* NaBeP (P6$_3$/mmc), temperature: 300: Boltzmann equation in PET-MAD, on a structure that the potential relaxed and DFT didn't average phonon thermal conductivity at 300 K from Boltzmann transport with an ML potential 17.44 W/(m K), κ$_{ph}$ at 300 K along the most thermally conductive direction, from the BTE using a machine learning potential (MLP) 23.20 W/(m K), smallest principal value of the MLIP-based BTE lattice thermal conductivity tensor at 300 K 5.92 W/(m K), κ$_L$ anisotropy (max/min) at 300 K from the phonon BTE with an ML potential 3.92, average isotopically pure lattice thermal conductivity at 300 K (BTE, machine-learning potential) 17.44 W/(m K), average phonon broadening relative to mode frequency at 300 K from the BTE with a machine-learning force field 0.9 %
* Li$_2$Pd$_2$O$_3$ (Imm2), temperature: 300: Boltzmann equation in PET-MAD, on a structure that the potential relaxed and DFT didn't average phonon thermal conductivity at 300 K from Boltzmann transport with an ML potential 12.26 W/(m K), κ$_{ph}$ at 300 K along the most thermally conductive direction, from the BTE using a machine learning potential (MLP) 25.62 W/(m K), smallest principal value of the MLIP-based BTE lattice thermal conductivity tensor at 300 K 4.77 W/(m K), κ$_L$ anisotropy (max/min) at 300 K from the phonon BTE with an ML potential 5.37, average isotopically pure lattice thermal conductivity at 300 K (BTE, machine-learning potential) 12.61 W/(m K), average phonon broadening relative to mode frequency at 300 K from the BTE with a machine-learning force field 2.2 %
* NaHg2O2I (P6222), temperature: 300: Boltzmann equation in PET-MAD, on a structure that the potential relaxed and DFT didn't average phonon thermal conductivity at 300 K from Boltzmann transport with an ML potential 1.88 W/(m K), κ$_{ph}$ at 300 K along the most thermally conductive direction, from the BTE using a machine learning potential (MLP) 2.32 W/(m K), smallest principal value of the MLIP-based BTE lattice thermal conductivity tensor at 300 K 1.02 W/(m K), κ$_L$ anisotropy (max/min) at 300 K from the phonon BTE with an ML potential 2.28, average isotopically pure lattice thermal conductivity at 300 K (BTE, machine-learning potential) 1.89 W/(m K), average phonon broadening relative to mode frequency at 300 K from the BTE with a machine-learning force field 4.2 %
* platinum diselenide (Fd$\bar{3}$m), temperature: 300: Boltzmann equation in PET-MAD, on a structure that the potential relaxed and DFT didn't average phonon thermal conductivity at 300 K from Boltzmann transport with an ML potential 15.04 W/(m K), κ$_{ph}$ at 300 K along the most thermally conductive direction, from the BTE using a machine learning potential (MLP) 15.04 W/(m K), smallest principal value of the MLIP-based BTE lattice thermal conductivity tensor at 300 K 15.04 W/(m K), κ$_L$ anisotropy (max/min) at 300 K from the phonon BTE with an ML potential 1.00, average isotopically pure lattice thermal conductivity at 300 K (BTE, machine-learning potential) 15.38 W/(m K), average phonon broadening relative to mode frequency at 300 K from the BTE with a machine-learning force field 0.4 %; vs experimental value: PtSe2 (P-3m1): thermal conductivity = 4.6 W/(m K) (give or take 0.7, along c, at room temperature, by frequency-domain thermoreflectance, on a bulk crystal)
* MgSnP2O8 (C2/m), temperature: 300: Boltzmann equation in PET-MAD (on a structure that the potential relaxed and DFT didn't) average phonon thermal conductivity at 300 K from Boltzmann transport with an ML potential 7.20 W/(m K), κ$_{ph}$ at 300 K along the most thermally conductive direction, from the BTE using a machine learning potential (MLP) 9.60 W/(m K), smallest principal value of the MLIP-based BTE lattice thermal conductivity tensor at 300 K 4.00 W/(m K), κ$_L$ anisotropy (max/min) at 300 K from the phonon BTE with an ML potential 2.39, average isotopically pure lattice thermal conductivity at 300 K (BTE, machine-learning potential) 7.30 W/(m K), average phonon broadening relative to mode frequency at 300 K from the BTE with a machine-learning force field 1.8 %
* SrBi$_2$Te$_4$ (R$\bar{3}$m), temperature: 300: Boltzmann equation in PET-MAD (on a structure that the potential relaxed and DFT didn't) average phonon thermal conductivity at 300 K from Boltzmann transport with an ML potential 1.70 W/(m K), κ$_{ph}$ at 300 K along the most thermally conductive direction, from the BTE using a machine learning potential (MLP) 2.20 W/(m K), smallest principal value of the MLIP-based BTE lattice thermal conductivity tensor at 300 K 0.60 W/(m K), κ$_L$ anisotropy (max/min) at 300 K from the phonon BTE with an ML potential 3.60, average isotopically pure lattice thermal conductivity at 300 K (BTE, machine-learning potential) 1.70 W/(m K), average phonon broadening relative to mode frequency at 300 K from the BTE with a machine-learning force field 2.3 %
* Cs$_3$ReN$_3$ (C2/m), temperature: 300: Boltzmann equation in PET-MAD, on a structure that the potential relaxed and DFT didn't average phonon thermal conductivity at 300 K from Boltzmann transport with an ML potential 0.55 W/(m K), κ$_{ph}$ at 300 K along the most thermally conductive direction, from the BTE using a machine learning potential (MLP) 0.74 W/(m K), smallest principal value of the MLIP-based BTE lattice thermal conductivity tensor at 300 K 0.39 W/(m K), κ$_L$ anisotropy (max/min) at 300 K from the phonon BTE with an ML potential 1.91, average isotopically pure lattice thermal conductivity at 300 K (BTE, machine-learning potential) 0.56 W/(m K), average phonon broadening relative to mode frequency at 300 K from the BTE with a machine-learning force field 6.1 %
* K$_3$Ca$_2$As$_3$ (I4cm), temperature: 300: Boltzmann equation in PET-MAD, on a structure that the potential relaxed and DFT didn't average phonon thermal conductivity at 300 K from Boltzmann transport with an ML potential 0.76 W/(m K), κ$_{ph}$ at 300 K along the most thermally conductive direction, from the BTE using a machine learning potential (MLP) 0.86 W/(m K), smallest principal value of the MLIP-based BTE lattice thermal conductivity tensor at 300 K 0.55 W/(m K), κ$_L$ anisotropy (max/min) at 300 K from the phonon BTE with an ML potential 1.55, average isotopically pure lattice thermal conductivity at 300 K (BTE, machine-learning potential) 0.76 W/(m K), average phonon broadening relative to mode frequency at 300 K from the BTE with a machine-learning force field 4.9 %
* CsAgHg$_3$O$_4$ (P4bm), temperature: 300: Boltzmann equation in PET-MAD, on a structure that the potential relaxed and DFT didn't average phonon thermal conductivity at 300 K from Boltzmann transport with an ML potential 0.57 W/(m K), κ$_{ph}$ at 300 K along the most thermally conductive direction, from the BTE using a machine learning potential (MLP) 0.61 W/(m K), smallest principal value of the MLIP-based BTE lattice thermal conductivity tensor at 300 K 0.51 W/(m K), κ$_L$ anisotropy (max/min) at 300 K from the phonon BTE with an ML potential 1.20, average isotopically pure lattice thermal conductivity at 300 K (BTE, machine-learning potential) 0.58 W/(m K), average phonon broadening relative to mode frequency at 300 K from the BTE with a machine-learning force field 5.4 %
* barium chloride (P$\bar{6}$2m), temperature: 300: Boltzmann equation in PET-MAD, on a structure that the potential relaxed and DFT didn't average phonon thermal conductivity at 300 K from Boltzmann transport with an ML potential 0.70 W/(m K), κ$_{ph}$ at 300 K along the most thermally conductive direction, from the BTE using a machine learning potential (MLP) 0.73 W/(m K), smallest principal value of the MLIP-based BTE lattice thermal conductivity tensor at 300 K 0.69 W/(m K), κ$_L$ anisotropy (max/min) at 300 K from the phonon BTE with an ML potential 1.05, average isotopically pure lattice thermal conductivity at 300 K (BTE, machine-learning potential) 0.71 W/(m K), average phonon broadening relative to mode frequency at 300 K from the BTE with a machine-learning force field 6.9 %
* CaZn$_2$N$_2$ (P$\bar{3}$m1), temperature: 300, grain: 50: Boltzmann equation in PET-MAD (on a structure that the potential relaxed and DFT didn't) average phonon thermal conductivity at 300 K from Boltzmann transport with an ML potential 9.70 W/(m K), κ$_{ph}$ at 300 K along the most thermally conductive direction, from the BTE using a machine learning potential (MLP) 10.40 W/(m K), smallest principal value of the MLIP-based BTE lattice thermal conductivity tensor at 300 K 8.40 W/(m K), κ$_L$ anisotropy (max/min) at 300 K from the phonon BTE with an ML potential 1.24, average isotopically pure lattice thermal conductivity at 300 K (BTE, machine-learning potential) 10.00 W/(m K), average phonon broadening relative to mode frequency at 300 K from the BTE with a machine-learning force field 2.6 %
* SrTa$_2$S$_4$ (Pmm2), temperature: 300: Boltzmann equation in PET-MAD (on a structure that the potential relaxed and DFT didn't) average phonon thermal conductivity at 300 K from Boltzmann transport with an ML potential 12.30 W/(m K), κ$_{ph}$ at 300 K along the most thermally conductive direction, from the BTE using a machine learning potential (MLP) 18.00 W/(m K), smallest principal value of the MLIP-based BTE lattice thermal conductivity tensor at 300 K 5.50 W/(m K), κ$_L$ anisotropy (max/min) at 300 K from the phonon BTE with an ML potential 3.25, average isotopically pure lattice thermal conductivity at 300 K (BTE, machine-learning potential) 12.40 W/(m K), average phonon broadening relative to mode frequency at 300 K from the BTE with a machine-learning force field 0.6 %
* RbKPt$_3$Se$_4$ (Fmm2), temperature: 300: Boltzmann equation in PET-OMAD, on a structure that the potential relaxed and DFT didn't average phonon thermal conductivity at 300 K from Boltzmann transport with an ML potential 0.81 W/(m K), κ$_{ph}$ at 300 K along the most thermally conductive direction, from the BTE using a machine learning potential (MLP) 1.14 W/(m K), smallest principal value of the MLIP-based BTE lattice thermal conductivity tensor at 300 K 0.25 W/(m K), κ$_L$ anisotropy (max/min) at 300 K from the phonon BTE with an ML potential 4.62, average isotopically pure lattice thermal conductivity at 300 K (BTE, machine-learning potential) 0.82 W/(m K), average phonon broadening relative to mode frequency at 300 K from the BTE with a machine-learning force field 6.6 %
* SrLaBr$_5$ (P2$_1$/c), temperature: 300: Boltzmann equation in PET-MAD, on a structure that the potential relaxed and DFT didn't average phonon thermal conductivity at 300 K from Boltzmann transport with an ML potential 0.60 W/(m K), κ$_{ph}$ at 300 K along the most thermally conductive direction, from the BTE using a machine learning potential (MLP) 0.66 W/(m K), smallest principal value of the MLIP-based BTE lattice thermal conductivity tensor at 300 K 0.56 W/(m K), κ$_L$ anisotropy (max/min) at 300 K from the phonon BTE with an ML potential 1.19, average isotopically pure lattice thermal conductivity at 300 K (BTE, machine-learning potential) 0.60 W/(m K), average phonon broadening relative to mode frequency at 300 K from the BTE with a machine-learning force field 4.8 %
* strontium hydride (Fm$\bar{3}$m), temperature: 300: Boltzmann equation in PET-MAD, on a structure that the potential relaxed and DFT didn't average phonon thermal conductivity at 300 K from Boltzmann transport with an ML potential 32.78 W/(m K), κ$_{ph}$ at 300 K along the most thermally conductive direction, from the BTE using a machine learning potential (MLP) 32.78 W/(m K), smallest principal value of the MLIP-based BTE lattice thermal conductivity tensor at 300 K 32.78 W/(m K), κ$_L$ anisotropy (max/min) at 300 K from the phonon BTE with an ML potential 1.00, average isotopically pure lattice thermal conductivity at 300 K (BTE, machine-learning potential) 33.57 W/(m K), average phonon broadening relative to mode frequency at 300 K from the BTE with a machine-learning force field 1.8 %
* CaHgSn$_2$O$_6$ (Pmc2$_1$), temperature: 300: Boltzmann equation in PET-MAD, on a structure that the potential relaxed and DFT didn't average phonon thermal conductivity at 300 K from Boltzmann transport with an ML potential 2.96 W/(m K), κ$_{ph}$ at 300 K along the most thermally conductive direction, from the BTE using a machine learning potential (MLP) 3.28 W/(m K), smallest principal value of the MLIP-based BTE lattice thermal conductivity tensor at 300 K 2.72 W/(m K), κ$_L$ anisotropy (max/min) at 300 K from the phonon BTE with an ML potential 1.21, average isotopically pure lattice thermal conductivity at 300 K (BTE, machine-learning potential) 2.98 W/(m K), average phonon broadening relative to mode frequency at 300 K from the BTE with a machine-learning force field 2.3 %
* RbRhO$_2$ (R$\bar{3}$m), temperature: 300: Boltzmann equation in PET-MAD, on a structure that the potential relaxed and DFT didn't average phonon thermal conductivity at 300 K from Boltzmann transport with an ML potential 26.82 W/(m K), κ$_{ph}$ at 300 K along the most thermally conductive direction, from the BTE using a machine learning potential (MLP) 34.15 W/(m K), smallest principal value of the MLIP-based BTE lattice thermal conductivity tensor at 300 K 12.16 W/(m K), κ$_L$ anisotropy (max/min) at 300 K from the phonon BTE with an ML potential 2.81, average isotopically pure lattice thermal conductivity at 300 K (BTE, machine-learning potential) 27.47 W/(m K), average phonon broadening relative to mode frequency at 300 K from the BTE with a machine-learning force field 0.6 %
* lanthanum oxyfluoride (F$\bar{4}$3m), temperature: 300: Boltzmann equation in PET-MAD (on a structure that the potential relaxed and DFT didn't) average phonon thermal conductivity at 300 K from Boltzmann transport with an ML potential 7.80 W/(m K), κ$_{ph}$ at 300 K along the most thermally conductive direction, from the BTE using a machine learning potential (MLP) 7.80 W/(m K), smallest principal value of the MLIP-based BTE lattice thermal conductivity tensor at 300 K 7.80 W/(m K), κ$_L$ anisotropy (max/min) at 300 K from the phonon BTE with an ML potential 1.00, average isotopically pure lattice thermal conductivity at 300 K (BTE, machine-learning potential) 7.80 W/(m K), average phonon broadening relative to mode frequency at 300 K from the BTE with a machine-learning force field 3.4 %
* sodium antimonate (Pnna), temperature: 300: Boltzmann equation in PET-MAD, on a structure that the potential relaxed and DFT didn't average phonon thermal conductivity at 300 K from Boltzmann transport with an ML potential 5.29 W/(m K), κ$_{ph}$ at 300 K along the most thermally conductive direction, from the BTE using a machine learning potential (MLP) 6.57 W/(m K), smallest principal value of the MLIP-based BTE lattice thermal conductivity tensor at 300 K 4.39 W/(m K), κ$_L$ anisotropy (max/min) at 300 K from the phonon BTE with an ML potential 1.50, average isotopically pure lattice thermal conductivity at 300 K (BTE, machine-learning potential) 5.30 W/(m K), average phonon broadening relative to mode frequency at 300 K from the BTE with a machine-learning force field 2.1 %
* La6MoO12 (R-3), temperature: 300: Boltzmann equation in PET-MAD, on a structure that the potential relaxed and DFT didn't average phonon thermal conductivity at 300 K from Boltzmann transport with an ML potential 2.25 W/(m K), κ$_{ph}$ at 300 K along the most thermally conductive direction, from the BTE using a machine learning potential (MLP) 2.57 W/(m K), smallest principal value of the MLIP-based BTE lattice thermal conductivity tensor at 300 K 2.10 W/(m K), κ$_L$ anisotropy (max/min) at 300 K from the phonon BTE with an ML potential 1.23, average isotopically pure lattice thermal conductivity at 300 K (BTE, machine-learning potential) 2.26 W/(m K), average phonon broadening relative to mode frequency at 300 K from the BTE with a machine-learning force field 4.7 %
* SrMg2As2 (P-3m1), temperature: 300, grain: 50: Boltzmann equation in PET-MAD, on a structure that the potential relaxed and DFT didn't average phonon thermal conductivity at 300 K from Boltzmann transport with an ML potential 7.17 W/(m K), κ$_{ph}$ at 300 K along the most thermally conductive direction, from the BTE using a machine learning potential (MLP) 7.46 W/(m K), smallest principal value of the MLIP-based BTE lattice thermal conductivity tensor at 300 K 6.59 W/(m K), κ$_L$ anisotropy (max/min) at 300 K from the phonon BTE with an ML potential 1.13, average isotopically pure lattice thermal conductivity at 300 K (BTE, machine-learning potential) 7.25 W/(m K), average phonon broadening relative to mode frequency at 300 K from the BTE with a machine-learning force field 1.1 %
* NaLuZn$_3$S$_5$ (R3m), temperature: 300: Boltzmann equation in PET-MAD, on a structure that the potential relaxed and DFT didn't average phonon thermal conductivity at 300 K from Boltzmann transport with an ML potential 5.35 W/(m K), average isotopically pure lattice thermal conductivity at 300 K (BTE, machine-learning potential) 5.50 W/(m K), average phonon broadening relative to mode frequency at 300 K from the BTE with a machine-learning force field 1.9 %, κ$_C$/(κ$_P$ + κ$_C$) at 300 K (phonon BTE, ML potential) 5 %, fractional four-phonon scattering rate Γ$_4$/Γ$_{tot}$ of heat-carrying phonons at 300 K from the Boltzmann transport equation (BTE) using an ML interatomic potential 7 %, κ-weighted median phonon MFP (MLIP, BTE, 300 K) 36.7 nm
* CaSc$_2$S$_4$ (P2$_1$/m), temperature: 300: Boltzmann equation in PET-MAD, on a structure that the potential relaxed and DFT didn't average phonon thermal conductivity at 300 K from Boltzmann transport with an ML potential 4.48 W/(m K), κ$_{ph}$ at 300 K along the most thermally conductive direction, from the BTE using a machine learning potential (MLP) 7.54 W/(m K), smallest principal value of the MLIP-based BTE lattice thermal conductivity tensor at 300 K 2.08 W/(m K), κ$_L$ anisotropy (max/min) at 300 K from the phonon BTE with an ML potential 3.62, average isotopically pure lattice thermal conductivity at 300 K (BTE, machine-learning potential) 4.52 W/(m K), average phonon broadening relative to mode frequency at 300 K from the BTE with a machine-learning force field 1.3 %
* irarsite (IrAsS) (P2$_1$3), temperature: 300: Boltzmann equation in PET-OMAD (on a structure that the potential relaxed and DFT didn't) average phonon thermal conductivity at 300 K from Boltzmann transport with an ML potential 37.20 W/(m K), κ$_{ph}$ at 300 K along the most thermally conductive direction, from the BTE using a machine learning potential (MLP) 37.20 W/(m K), smallest principal value of the MLIP-based BTE lattice thermal conductivity tensor at 300 K 37.2 W/(m K), κ$_L$ anisotropy (max/min) at 300 K from the phonon BTE with an ML potential 1.00, average isotopically pure lattice thermal conductivity at 300 K (BTE, machine-learning potential) 37.60 W/(m K), average phonon broadening relative to mode frequency at 300 K from the BTE with a machine-learning force field 0.3 %